First-principles data

## WCr2PtC [P4/mmm], (001) biaxial strain, ε = +0.5%
PBEsol+SOC results
average DOS within approximately ±0.4 eV of the Fermi level: 0.921 states/eV per atom
highest spin magnetic moment among all atomic sites: 1.307 μ_B
largest single-atom μ_orb (magnitude): 0.009 μ_B

## Zr2TiGe6 [C222]
PET-OMat-S (machine-learned potential) results
volume per atom: 17.7 Å^3/atom

## CO2 [Pnma]
PET-MAD-S 1.6+D3(BJ) (machine-learned potential) results
lowest optical-branch frequency at the BZ center (negative for an imaginary mode): 48.26 cm-1

## Tl3Bi [P6_3/mmc]
mBEEF results
calculated VBM–CBM gap: 0.00 eV

## stannite Cu2CdGeSe4, -2.4% [110] uniaxial strain
HSE results
calculated minimum direct band gap: 0.857 eV
experiment: unstrained Cu2CdGeSe4 (I-42m): band gap 1.29 eV (300 K)

## BaFBr [P4/nmm], at the lattice parameters of BaFCl
GGA-PBEsol results
remark: without LO-TO splitting
highest Γ-point phonon frequency: 288 cm-1

## HoGa2 [Fd-3m]
PBEsol+SOC results
calculated VBM–CBM gap: 0.00 eV

## Fe4N3 [I4/mmm], FM ordering
RPA@PBEsol results
remark: doubtful: it includes the strain energy of another functional's geometry
enthalpy of formation: 0.16 eV/atom

## NaLiRaSnSe4 [I-4], (001) biaxial strain, ε = -2.4%
DD-r²SCANH results
photon energy at which the absorption coefficient reaches 10 μm⁻¹: 4.091 eV
R at 589 nm: 15.02 %
refractive index n (λ = 589 nm): 2.266
Im(ñ) at 589 nm: 0.000
refractive index n (λ = 193 nm): 2.791
Im(ñ) at 193 nm: 1.750

## YbCo2Ga2 [I4/mmm], -3% biaxial strain in the (001) plane
MN12-SX results
remark: 4f levels left out
calculated VBM–CBM gap: 0.00 eV

## AcOH [R-3m]
MACE-MPA-0 (machine-learned potential) results
bulk elastic modulus: 58 GPa

## Mn7LiCu4 [Pmm2]
GGA-PBEsol results
remark: doubtful
average DOS within approximately ±0.4 eV of the Fermi level: 1.055 states/eV per atom
spin polarisation in the vicinity of the Fermi level: 7.45 %
highest spin magnetic moment among all atomic sites: 2.252 μ_B

## Ag4CdHgSn2S4Se4 [P1], at 1 GPa
r²SCAN results
volume per atom: 25.8 Å^3/atom

## Ti6CrAl5 [P2/m]
r²SCAN results
volume per atom: 15.7 Å^3/atom

## Fe3Ni2 [P4/mmm]
PBEsol+DMFT results
calculated VBM–CBM gap: 0.00 eV

## ordered Mg2PCl0.5I0.5 [R-3m]
r²SCAN results
volume per atom: 21.9 Å^3/atom

## stannite Cu2HgSnTe4, (100) biaxial strain, ε = +3%
PBE0 results
remark: doubtful: the run may have ended in a false, metastable or unconverged electronic or spin state
calculated VBM–CBM gap: 0.20 eV

## NaFeClBr3 [P1], at the lattice parameters of AgFeClBr3
GGA-PBEsol results
magnetization M: 0.00 μB per atom

## Zr4WN5 [R-3m]
MACE-MPA-0 (machine-learned potential) results
lowest optical-branch frequency at the BZ center (negative for an imaginary mode): 54.37 cm-1

## CrIrTe [Cmcm], at 2 GPa
HSE06+D3(BJ) results
calculated VBM–CBM gap: 0.00 eV

## C6H10Cl4N4Pt [P-1], at 0.5 GPa
MS0 results
remark: doubtful
mh* (harmonic average over directions): 5.275 m_e

## namansilite (NaMnSi2O6), FM ordering
GGA-PBEsol results
magnetization M: 0.40 μB per atom

## RuW3Ni2Co2Al8 [Fmmm]
GGA-PBEsol results
average DOS within approximately ±0.4 eV of the Fermi level: 0.639 states/eV per atom
Hill-averaged shear modulus GH: 63.10 GPa
Young's modulus E in the Hill approximation: 170.3 GPa
Voigt-Reuss-Hill Poisson ratio ν_VRH: 0.349
longitudinal wave speed cL in a polycrystal: 5.577 km/s
polycrystalline transverse sound velocity: 2.683 km/s

## YZnAl [P6_3/mmc]
HSE results
remark: doubtful: it includes the strain energy of another functional's geometry
enthalpy of formation: -0.52 eV/atom

## ordered Sc0.25In0.25Al0.5N [P3m1], ε = -3% along [0001], all other strain components zero
GGA-PBEsol results
lowest optical-branch frequency at the BZ center (negative for an imaginary mode): 85.57 cm-1
average high-frequency dielectric constant: 5.860
polarization-averaged long-wavelength refractive index: 2.421

## YTlSe2 [R-3m], at the lattice parameters of ScTlSe2
PET-OMat-S (machine-learned potential) results
Hill-averaged shear modulus GH: 29.66 GPa
Young's modulus E in the Hill approximation: 76.04 GPa
c11: 97.17 GPa
c12: 31.98 GPa
c13: 41.11 GPa
c33: 101.4 GPa

## PbTiAs2O8 [C2/m], +4.5% biaxial strain in the (010) plane
GLLB-SC results
calculated VBM–CBM gap: 4.76 eV

## Ti2W3Ni [C2], at 8 GPa
DFT-LDA results
calculated VBM–CBM gap: 0.00 eV

## Ir2Co5 [R-3m], (0001) biaxial strain, ε = +1.5%
r²SCAN results
average DOS within approximately ±0.2 eV of the Fermi level: 0.958 states/eV per atom
spin polarisation in the vicinity of the Fermi level: -66.77 %
highest spin magnetic moment among all atomic sites: 1.990 μ_B

## Cu2TeI6 [R-3]
DFT-LDA results
mh* (harmonic average over directions): 0.570 m_e

## MgO [I4/m]
PET-OMat-S (machine-learned potential) results
volume per atom: 14.5 Å^3/atom
experiment: MgO (Fm-3m): volume 9.34 Å³/atom (diffraction)

## In3Al2P2N2As [Pm], +2% [001] uniaxial strain
PET-OMat-S (machine-learned potential) results
E(ε) − E(0): 3.256 meV atom⁻¹
uniaxial stress (tension positive): 2.576 GPa